Calculated properties

Ir2Y5Sb (space group I4/mcm, #140) by SCAN (remark: doubtful: it includes the strain energy of another functional's geometry) → ΔEf -0.97 eV per atom
Ga3Pt4Sr2As (space group C222, #21), neutral Pt_i defect, 30-atom simulation cell by MS1 → N(E) within ~0.4 eV of EF 0.388 states/eV per atom
Ga4In4P7As (space group Cm, #8) by PBEsol → Hill-averaged shear modulus GH 38.94 GPa, Hill-averaged Young's modulus 98.96 GPa, ν (Hill average) 0.271, theoretical Vickers hardness (Hv, empirical model) 5.880 GPa
HInO2 (space group P2_13, #198), Cd_In defect, substituted fraction x = 1/8 by r²SCAN+rVV10 → net spin magnetization integrated over the cell 1 μ_B, largest on-site spin moment 0.135 μ_B
Bi3Ba7O2 (space group I4/mmm, #139), neutral N_i defect, 24-atom supercell, referenced to the pure elements by r²SCAN+SOC (remark: doubtful: it includes the strain energy of another functional's geometry) → formation energy -0.09 eV
Cs4BeP2 (space group R-3m), (10-10) surface, 5.2 Å film by HLE16 → VBM depth below vacuum 1.49 eV
SrMg2PtGa (space group I4mm), (100) surface, 6.6 Å film by r²SCAN+SOC (remark: doubtful) → N(E) within ~0.2 eV of EF 0.520 states/eV per atom
PdIr8 (space group I4/mmm, #139) by PBEsol → lowest zone-center optical phonon frequency (negative if imaginary) 119.7 cm^-1
In5AlN5As (space group P3m1), neutral In interstitial, 36-atom cell, from the pure elements by r2SCAN → formation energy 1.22 eV
zincblende BeSe (space group F-43m, #216), Sn_Se defect, substituted fraction x = 1/27 by r²SCAN+rVV10 → net spin magnetization integrated over the cell 2 μ_B, largest on-site spin moment 0.346 μ_B
Ga2InAg (space group P4/mmm, #123), neutral Ag_In defect, 32-atom simulation cell by PBEsol → N(E) within ~0.4 eV of EF 0.378 states/eV per atom
InP by r2SCAN → atomic volume 25.8 Å^3/atom [lab value: volume 25.27 Å³/atom (diffraction)]
AgAlTe2 (space group I-42d), Ru substituting for Ag, 10% Ru by HSE06 → calculated widest DOS gap near the Fermi level EF 1.701 eV, calculated energy of the lowest unoccupied state relative to the highest occupied state 1.701 eV, net spin magnetization integrated over the cell 3 μ_B, largest on-site spin moment 2.231 μ_B [lab value: undoped AgAlTe2 (I-42d): band gap 2.27 eV]
Ga3NAs2 (space group C222_1, #20), neutral V_As defect (site 2 of 2), 24-atom supercell, referenced to the pure elements by TM (remark: doubtful: it includes the strain energy of another functional's geometry) → formation energy 2.49 eV
Al4CuRh3La2 (space group P-4m2, #115), Mn_Rh defect (4-fold site), substituted fraction x = 1/12 by PBEsol → substitution energy E_sub 2.07 eV
Mg4Te3S (space group Cm, #8) by LAK → ΔEf -1.10 eV per atom
L12 PdCu3 (space group Pm-3m), Pt substituting for Cu, 1 in 24 by PBEsol → substitution energy E_sub 0.01 eV
RuPtRh4Co2Al8 (space group P2/m) by r2SCAN → ΔEf -0.95 eV per atom
B2 PdCu (space group Pm-3m), Pt substituting for Cu, 1 in 16 by PET-OMat-S (machine-learned potential) → substitution energy E_sub 0.46 eV
CdAg4Ge2S7 (space group Cc, #9), P_S defect (site 2 of 7), substituted fraction x = 1/14 by r²SCAN+D3(BJ)-ATM → calculated energy of the lowest unoccupied state relative to the highest occupied state 0.365 eV
Ba2WInO6 (space group Fm-3m), neutral W interstitial, 30-atom cell by r²SCAN+D3(BJ)-ATM → N(E) within ~0.4 eV of EF 0.360 states/eV per atom
Cu2Au7 (space group P-31m, #162), Pt_Au defect (next to 6 Au and 6 Cu), substituted fraction x = 1/21 by r2SCAN → cell length a 4.960 angstrom, c 6.882 angstrom, avg. dopant–NN distance (12 neighbors) 2.779 angstrom, change in cell volume per atom -0.589 %
NbMo2TiSe8 (space group Pmm2, #25) by mBEEF → calculated E_gap 0.00 eV
CaCu2O3 (space group Pmmn), Sb substituting for Ca, 1 in 8 by HSE06 (remark: doubtful: the cells may differ in a second way, such as a distortion that only some of them made, so their differences needn't come from the stated change) → substitution energy E_sub 3.47 eV
AlPtZr (space group P-62c, #190), Au_Pt defect (next to 6 Al and 3 Zr), substituted fraction x = 1/12 by LDA → N(E) within ~0.4 eV of EF 0.476 states/eV per atom
FeRhAl2 (space group P4/mmm) by PBEsol → stiffness matrix element C12 145.1 GPa, stiffness matrix element C13 133.7 GPa, stiffness matrix element C33 349.0 GPa, stiffness matrix element C44 134.8 GPa, largest on-site spin moment 0.403 μ_B, ν (Hill average) 0.255
InSbTe3 (space group Pnma, #62), sheet, number of layers: 4 by HISS → calculated E_gap 1.05 eV
Ni2IrSc4 (space group R-3m, #166), neutral H_i defect, 28-atom supercell, referenced to the pure elements by PBEsol → formation energy -0.68 eV
Sc3Ni2Ga (space group P4/mmm), (110) surface, 11.2 Å film by HISS → N(E) within ~0.2 eV of EF 0.502 states/eV per atom
α-ZrNCl (space group Pmmn, #59), sheet, number of layers: 1 by HSE06+D3(BJ) → electron affinity χ 4.25 eV
Sc3C (space group R-3m, #166), (11-20) face, t_film = 6.5 Å by r2SCAN → avg. NN distance rNN 2.353 angstrom, vertical distance between the film's topmost and bottommost nuclei 4.943 angstrom, shortest interatomic distance 2.095 angstrom
ZrNi3Ge2Si2 (space group Pm), neutral Si-on-Ge antisite (6-fold site), 32-atom cell, from the pure elements by PET-OMAD-S (machine-learned potential) → formation energy -0.70 eV